{"compound": "monoclinic MnBO3", "space_group": "P21/m", "method": "r2SCAN+U", "electron DOS mass mde [mₑ]": 3.1, "effective density of states in the conduction band at 300 K [per cm³]": 1.4e+20, "spacing of the two lowest conduction bands in the spin channel of the CBM [eV]": 0.37, "effective hole mass [mₑ]": 3.6, "DOS effective mass m*_DOS (holes) [mₑ]": 6.8, "valence band effective density of states Nv at 300 K [per cm³]": 4.5e+20}
{"compound": "rhombohedral BiNi2SbO6", "space_group": "R3", "method": "r2SCAN+U", "pressure derivative of the band gap [meV/GPa]": -2.4, "calculated hydrostatic deformation potential of the gap (dE_g/dlnV) [eV]": 0.38, "calculated dE_g^dir/d ln V [eV]": -0.47, "d ln M/d ln V": 0.10, "bulk modulus B [GPa]": 155}
{"compound": "Ba2Cu3Au", "space_group": "Fmmm", "method": "DFT (r2SCAN)", "calculated band gap [eV]": 0.00}
{"compound": "Hg3O2(SO4)", "space_group": "P3121", "method": "r2SCAN+rVV10", "shortest S–O bond length [Å]": 1.48, "shortest Hg–O bond length [Å]": 2.07}
{"compound": "cubic Cs2SnGeI6", "space_group": "Fm-3m", "method": "hybrid DFT (HSE06)", "calculated Eg (direct) [eV]": 0.60, "calculated electronic band gap Eg with SOC included [eV]": 0.26, "calculated Eg^dir (with SOC) [eV]": 0.26, "measured": "Cs2SnGeI6 (alloy, R3m): band gap 1.5 eV (film, optical absorption)"}
{"compound": "rhombohedral Rb2TlVI6", "space_group": "R-3", "method": "r2SCAN+U+rVV10", "average electron effective mass [mₑ]": 37.00}
{"compound": "orthorhombic Mo2CuGa5", "space_group": "Cmmm", "method": "DFT (r2SCAN)", "volume-specific absorption cross-section σ_abs/V of a small sphere in H₂O (400–700 nm) [μm²/μm³]": 5.7, "volume-specific absorption cross-section σ_abs/V of a small sphere in H₂O (700–1350 nm) [μm²/μm³]": 1.9}
{"compound": "monoclinic Ba2HfS4", "space_group": "P21/m", "method": "r2SCAN+rVV10", "K/μ": 3.10, "longitudinal wave velocity [km/s]": 3.16, "transverse speed of sound [km/s]": 1.50, "vm [km/s]": 1.69, "Debye temp. [K]": 162, "κL,min [W/(m K)]": 0.36}
{"compound": "SrAlSi", "space_group": "P-6m2", "method": "DFT (r2SCAN)", "R(450 nm) [%]": 40, "R(550 nm) [%]": 38, "R(633 nm) [%]": 29, "R(650 nm) [%]": 27}
{"compound": "trigonal CsMgAsCl6", "space_group": "P312", "method": "r2SCAN+rVV10", "in-plane electron effective mass m*ab [mₑ]": 2.4, "me*[001] [mₑ]": 2.5}
{"compound": "orthorhombic Ba2Rh2In", "space_group": "Immm", "method": "DFT (r2SCAN)", "λ_dip (reflectance) [nm]": 570, "reflectivity at the dip [%]": 48}
{"compound": "hexagonal NH4In(HPO3)2", "space_group": "P63mc", "method": "r2SCAN+rVV10 shifted to the HSE06 gap", "direct absorption onset at α = 1 μm⁻¹ [eV]": 7.18, "calculated offset of the absorption onset above the band gap [eV]": 1.05, "direct absorption onset at α = 10 μm⁻¹ [eV]": 7.41, "α at 589 nm (direct transitions only) [per μm]": 0.00, "ideal solar conversion efficiency of a 0.5 micron thick PV cell without phonon-assisted absorption [%]": 0.0}
{"compound": "cubic HoCu4Au", "space_group": "F-43m", "method": "DFT (r2SCAN)", "colour parameter L*": 76, "colour parameter a*": -8, "b* value": -6, "metric chroma C*ab": 11}
{"compound": "Y2AuGa", "space_group": "Amm2", "method": "DFT (r2SCAN)", "bulk modulus B0 [GPa]": 80}
{"compound": "orthorhombic MnAlSiO5", "space_group": "Pnnm", "method": "r2SCAN+U", "Neel temperature [K]": 94, "TMF [K]": 233, "Weiss temperature θW [K]": -182, "magnon bandwidth W [meV]": 27, "maximum spin wave speed c_max [km/s]": 10, "lowest magnon velocity [km/s]": 6.6}
{"compound": "tetragonal AgPbSeF", "space_group": "P4/nmm", "method": "DFT (r2SCAN)", "E_hull [meV atom⁻¹]": 4, "cohesive energy Ec [eV/atom]": 3.45, "ρ [g/cc]": 8.45, "E_form (SOC) [eV/atom]": -1.094}